PBE+D3(BJ) predicts that Ga2TeSe (P-3m1, #164) (-2% biaxial strain in the (0001) plane) has an a of 3.855 Å, a unit-cell parameter c of 16.44 Å, a ρ_calc of 5.432 g/cm³, an average nearest-neighbour interatomic distance of 2.504 Å, a shortest Se–X distance (X in the first shell) of 2.504 Å and a distance from Se to its farthest first-shell neighbor of 2.504 Å. PET-MAD-S 1.6 (machine-learned potential) gives Pb2SnSe3 (Immm, #71) a lowest optical phonon frequency at Γ (imaginary shown as negative) of -75.38 cm⁻¹. r2SCAN predicts that Al4NPAs2 (I-4) has a cell volume per atom of 18 Å³ per atom. Experimentally, unstrained Fe5Co4Ni (alloy, Im-3m) has a saturation moment per atom of 2.126 μB (300 K, VSM saturation at room temperature). LDA gives Fe5Co4Ni (P4/mmm, #123) (on the lattice of Fe5Co4Pt) a magnetic moment per atom of 2.1 μB/atom. PET-OMAD-S (machine-learned potential) gives ScInN2 (Cm, #8) (-1.2% uniaxial strain along [100]) a cell volume per atom of 12 Å³ per atom. PBEsol predicts that L10-ordered MnGa (+1% biaxial strain in the (001) plane) has a cell volume per atom of 13 Å³ per atom. In experiments on unstrained MnPS1.5Se1.5 (alloy, layered rhombohedral, MnPSe3 type, R-3), the ordered moment is 4.37 μB (for Mn, 15 K, neutron magnetic PDF). vdW-DF-cx predicts that Mn2P2S3Se3 (R3, #146) (+0.5% biaxial strain in the (0001) plane) has a largest single-site spin moment (m_max) of 4.304 Bohr magnetons. HSE06 predicts that EuSnN2 (P3m1, #156) has a calculated band gap E_g of 0.0 eV. PBE gives Mg2CuCd (Fm-3m, #225) (on the lattice of Mg2AuCd) a calculated band gap E_g of 0.0 eV. LDA predicts that K2Pb2Se5 (C2/c, #15) has a ρ_calc of 6.017 g/cm³, an average nearest-neighbour interatomic distance of 2.799 Å, an a of 9.079 Å, a unit cell dimension b of 8.179 Å, a unit-cell parameter c of 13.53 Å and an interaxial angle β in the conventional cell of 102.8 °. r2SCAN gives Sc2InN3 (P-3m1, #164) a ΔE_f of -1.4 eV atom⁻¹. LDA gives Zr3HfO8 (P4/mmm) (at 3 GPa) a calculated band gap E_g of 3.4 eV.